Calculated properties

Within DFT (PBE), AlSb in Pa-3 is found to have a mean atomic volume of 27 Å³/atom. In experiments on AlSb (F-43m), the volume is 28.86 Å³/atom (diffraction).
Within rSCAN, tetragonal ordered Sc₀.₅In₀.₅N in P4/mmm, tetragonal is found to have a K0 of 199 GPa.
trigonal ordered In₀.₅Ga₀.₅P in P3m1, trigonal was studied in DFT (PBEsol), where its heat of formation equals -0.3 eV atom⁻¹.
InN in F-43m (-1.5% biaxial strain in the (001) plane) was studied in GFN1-xTB (tight binding), where its energy relative to the unstrained structure equals 2.601 meV/atom and its average in-plane stress (σxx + σyy)/2 (tensile > 0) equals -1.607 GPa.
Within DFT (PBE), CuPt-ordered Ga₀.₅Al₀.₅As (+3% [11̄00] uniaxial strain) is found to have a mean atomic volume of 24 Å³/atom.
Within HSE06 hybrid DFT, monoclinic lithium ruthenium iridium oxide (Li₄RuIrO₆) in C2, monoclinic is found to have a computed energy gap of 0.8 eV.
trigonal Ge₂V₂Te₅ in P3̄m1, trigonal was studied in DFT-LDA (remark: doubtful), where its mean density of states in a window of roughly ±0.2 eV centred on EF equals 0.871 states/eV per atom.
tetragonal BaK₃Se₂I in P4/mmm, tetragonal was studied in optB88-vdW, where its computed energy gap equals 0.7 eV.
Within DFT (PBE), rhombohedral intermetallic RuRh in R3̄m, rhombohedral (biaxially strained by -2.25% in the (112̄0) plane) (remark: doubtful: the average over energy may be far from the value at the Fermi level itself, and can even change the other way) is found to have a mean density of states in a window of roughly ±0.2 eV centred on EF of 1.045 states/eV per atom.
Within DFT (PBEsol), tetragonal ZnF₂ is found to have a crystal density of 4.928 g/cm3, an average nearest-neighbor distance of 2.028 angstrom, a lattice parameter along the a axis of 4.719 angstrom, a lattice parameter c of 3.129 angstrom and an average distance from the Zn site to its 6 nearest neighbors of 2.036 angstrom. When it is measured, the density is 4.9 g/cm³ (tetragonal) and a = 4.72, c = 3.14 Å (rutile).
cubic intermetallic MgCd₂ in Fd3̄m, cubic (lattice parameters set to MgZn₂ values) was studied in DFT (PBE), where its mean density of states in a window of roughly ±0.2 eV centred on EF equals 0.200 states/eV per atom, its G_VRH equals 76.12 GPa, its Hill-averaged Young's modulus equals 202.1 GPa, its single-crystal elastic constant C11 equals 259.9 GPa, its single-crystal elastic constant C12 equals 163.3 GPa and its single-crystal elastic constant C44 equals 103.3 GPa.
orthorhombic ordered Ba₀.₅Sr₀.₅HfO₃ in Imm2, orthorhombic was studied in MACE-MPA-0 (machine-learned potential) (remark: without LO-TO splitting), where its ω_max(Γ) equals 768 cm-1.